* Li2ReBr6 (space group R-3): DFT-r2SCAN (remark: not the ground state) largest spin moment on one atom 2.053 μB
* Cd3Mn3Se4Te2 (space group P3m1): HISS (remark: not the ground state) largest spin moment on one atom 4.636 μB
* cesium sodium iron chloride double perovskite (space group Fm-3m), [001]–[110] shear strain: +2.25%: PBEsol+U largest spin moment on one atom 4.148 μB; vs measured: unstrained Cs2NaFeCl6 (Fm-3m): ordered moment = 3.4 μB (for Fe, 1.5 K, neutron powder diffraction)
* Sr2MnO2Cl2 (space group I4/mmm), +0.8% uniaxial strain along [001]: MS1 largest spin moment on one atom 4.478 μB
* RuNO2F6 (space group Cmmm), under an applied pressure of 4.5 GPa: r2SCANh largest spin moment on one atom 1.862 μB
* Mn2GaSi (space group P4/mmm), fixed Mn2AlSi cell: DFT-r2SCAN (remark: doubtful: the cells may be in different spin or electronic states, so their differences needn't come from the stated change) largest spin moment on one atom 2.335 μB
* CrGeF6 (space group P-1), fixed CuGeF6 cell: DFT-PBEsol largest spin moment on one atom 3.229 μB
* ilmenite NiTiO3 (space group R-3), -0.5% uniaxial strain along [0001]: B3LYP (remark: not the ground state) largest spin moment on one atom 1.711 μB, energy relative to the unstrained cell 0.196 meV/atom, uniaxial stress, positive in tension -1.191 GPa; vs measured: unstrained NiTiO3 (R-3): ordered moment = 2.25 μB (powder, for Ni, neutron diffraction)
* MnBi2O6 (space group P-31m): DFT-HSE06 (remark: not the ground state) largest spin moment on one atom 4.513 μB
* In2MnZnF6 (space group Fm-3m): rev-vdW-DF2 largest spin moment on one atom 4.522 μB
* vanadium(IV) telluride (space group P63mc): HSE12s largest spin moment on one atom 2.007 μB
* CaVZnF6 (space group P312), (0001) biaxial strain, ε_∥ = +3.6%, ε_⊥ = 0: DFT-HSE06 largest spin moment on one atom 2.482 μB, energy relative to the unstrained cell 19.48 meV/atom, mean in-plane stress, positive in tension 5.997 GPa
* CuAgCoBr4 (space group I-4), under uniaxial strain of +3% in the [110] direction, other dimensions fixed: DFT (LDA) largest spin moment on one atom 2.386 μB
* InPbCrF6 (space group P3): DFT-HSE06 largest spin moment on one atom 2.607 μB
* MgVO2 (space group C2/m), under uniaxial strain of +2% in the [100] direction: WC largest spin moment on one atom 1.971 μB
* SrMoF6 (space group I4/m), under uniaxial strain of +1% in the [110] direction: DFT-r2SCAN largest spin moment on one atom 1.282 μB, energy relative to the unstrained cell 0.803 meV/atom, uniaxial stress, positive in tension 1.171 GPa
* MnSeF (space group P3m1), +1.5% shear strain between [11-20] and [1-100]: HSEsol largest spin moment on one atom 4.154 μB
* NiO (space group R-3m): DD-PBE0 largest spin moment on one atom 1.423 μB; vs measured: ordered moment = 1.8 μB (NaCl type, rhombohedrally distorted, for Ni)
* AgMnO2 (space group C2/m), (100) biaxial strain, ε = -1%: mBEEF (remark: not the ground state) largest spin moment on one atom 3.727 μB
* VCdBr4 (space group C2/m): DFT (LDA) largest spin moment on one atom 2.574 μB, hole mass (harmonic mean over directions) 1.680 m_e
* Na2MoBr6 (space group R-3), under uniaxial strain of -4.5% in the [11-20] direction, other dimensions fixed: DFT-HSE06 largest spin moment on one atom 1.652 μB
* BaFeSO (space group P21/m): vdW-DF-C09 largest spin moment on one atom 3.133 μB
* BaMnPF (space group P4/nmm): HISS largest spin moment on one atom 4.563 μB
* CoCu2In2 (space group P3m1), under an applied pressure of 4 GPa: DFT (LDA) (remark: doubtful) largest spin moment on one atom 0.000 μB